DFT results

Formula & Space group & Case & Functional & Remark & Result & expt. \\
\hline
BeSe & #194 & at p = 6 GPa & HLE16 & - & m_e* 0.40 m0 & - \\
La2AlTe & R-3m & - & DFT (PBEsol) & - & elastic modulus C13 46.43 GPa; elastic modulus C33 79.73 GPa; elastic modulus C44 45.94 GPa; polycrystalline Poisson's ratio ν (Hill average) 0.314; v_L (polycrystal) 3.784 km s⁻¹; isotropic aggregate V_S 1.972 km s⁻¹ & - \\
V3Mn4Ge & #166 & - & MS-PBEl & doubtful & net magnetization 0.63 Bohr magnetons per atom & - \\
Ba4Rh2AgAuN2 & #123 & ordered P4/mmm structure with 0% unlike-atom pairs & r2SCAN+SOC & - & DOS near E_F (about ±0.4 eV) 0.402 states/eV per atom & - \\
Mg6CdAl & #123 & - & DFT (PBEsol) & - & volume 21.0 Å³ per atom & - \\
BaCrPO6 & #149 & at the lattice parameters of BaMoPO6 & WC & - & net magnetization 0.11 Bohr magnetons per atom & - \\
perovskite KZnF3 & - & biaxial ε_∥ = +2.4%, (110) plane & DFT (PBEsol) & - & volume 13.7 Å³ per atom & unstrained KZnF3 (Pm-3m): volume = 13.29 Å³/atom (diffraction) \\
bromoform (CHBr3) & #173 & at p = 2 GPa & mBEEF & - & computed E_gap 4.38 eV & - \\
Ti2VSi3 & Amm2 & +1% biaxial strain in the (010) plane & AM05 & - & volume 13.7 Å³ per atom & - \\
SnGe3Te4 & Pmmm & - & DFT (PBEsol) & without LO-TO splitting & highest Γ-point phonon frequency 137 cm^-1 & - \\
Ti4Pd3Au & #6 & at the lattice parameters of Zr4Pd3Au & AM05 & - & DOS near E_F (about ±0.2 eV) 1.403 states/eV per atom & - \\
Hf3NbC2Si2 & #187 & - & PET-MAD-S 1.6 (machine-learned potential) & - & isotropic aggregate V_S 3.077 km s⁻¹; Debye temperature from elastic constants 411.9 K & - \\
C6H22Br4N2Sn & #2 & - & HSE06+D3(BJ) & - & computed minimum direct energy gap 5.202 eV & - \\
BI3 & P63/m & - & HSE06+D3 & doubtful: two programs disagree under rev-vdW-DF2 & unit-cell parameter c 7.701 angstrom & a = 6.997, c = 7.261 Å (diffraction) \\
Fe5Ga & #123 & - & DFT-LDA & doubtful: it includes the strain energy of another functional's geometry & formation energy from the elements 0.01 eV/atom & - \\
CoNi2Pb & #123 & - & SevenNet-l3i5 (machine-learned potential) & - & B_0 137 GPa & - \\
Al6Se5S & #156 & at p = 1.5 GPa & r2SCAN+D3(BJ) & - & volume 23.2 Å³ per atom & - \\
InAl3BN5 & #160 & - & DFT-LDA & - & computed E_gap 1.35 eV & - \\
Pd4CuIn5 & P3m1 & +2% biaxial strain in the (0001) plane & mBEEF & - & DOS near E_F (about ±0.2 eV) 0.412 states/eV per atom & - \\
face-centered cubic Ar & - & biaxial ε_∥ = +0.8%, (111) plane & DSH & doubtful: the differences between the cells may be largely numerical noise or rounding & computed minimum direct energy gap 14.74 eV & unstrained Ar (solid, Fm-3m): band gap = 14.16 eV (4.2 K, exciton absorption series limit) \\
Au8AgSn2 & #12 & - & DFT (PBEsol) & - & lattice parameter along the a axis 15.27 angstrom; b-axis length 4.150 angstrom; unit-cell parameter c 6.559 angstrom; calculated density 15.88 g/cm3; mean nearest-neighbor separation 2.880 angstrom; β (conventional cell) 104.9 degrees & - \\
SiHF3 & #173 & at p = 8 GPa & TASK & doubtful & m_e* 2.74 m0 & - \\
NbMnNi2 & #139 & 120° spin spiral & DFT-LDA & - & DOS near E_F (about ±0.4 eV) 1.079 states/eV per atom; largest local spin magnetic moment μ_spin 1.388 μ_B; E − E(FM start) 105.6 meV per Mn atom & - \\
CoCu7 & #225 & - & DFT (PBEsol) & not the ground state & volume 11.2 Å³ per atom & - \\
Mo4Cr3WMn4Si4 & P-43m & - & PBEsol+DMFT & - & computed E_gap 0.00 eV & - \\
BaPbTe2 & #123 & - & vdW-DF-C09 & - & elastic modulus C13 4.40 GPa; elastic modulus C33 92.36 GPa; elastic modulus C44 4.68 GPa; polycrystalline Poisson's ratio ν (Hill average) 0.305; v_L (polycrystal) 2.929 km s⁻¹; isotropic aggregate V_S 1.552 km s⁻¹ & - \\
In2Ga3Al3Sb8 & P3m1 & - & PET-OMat-S (machine-learned potential) & - & B_0 43 GPa & - \\
C9H7P3 & #2 & - & HSE06+D3(BJ) & - & computed minimum direct energy gap 1.693 eV & - \\
Y6Ag4AlGa & #12 & - & DFT (PBEsol) & - & DOS near E_F (about ±0.4 eV) 0.848 states/eV per atom & - \\
MoAlO2 & #166 & - & r2SCAN meta-GGA & - & DOS near E_F (about ±0.2 eV) 0.259 states/eV per atom; average electron speed at the Fermi level 6.671 10⁵ m/s & - \\
Cs2AgRhCl6 & #225 & at the lattice parameters of Rb2AgRhCl6 & r2SCAN meta-GGA & - & hole effective mass (harmonic mean over directions) 2.983 m0 & - \\
KScNb2O6 & #121 & - & DFT (PBEsol) & - & formation energy from the elements -2.63 eV/atom & - \\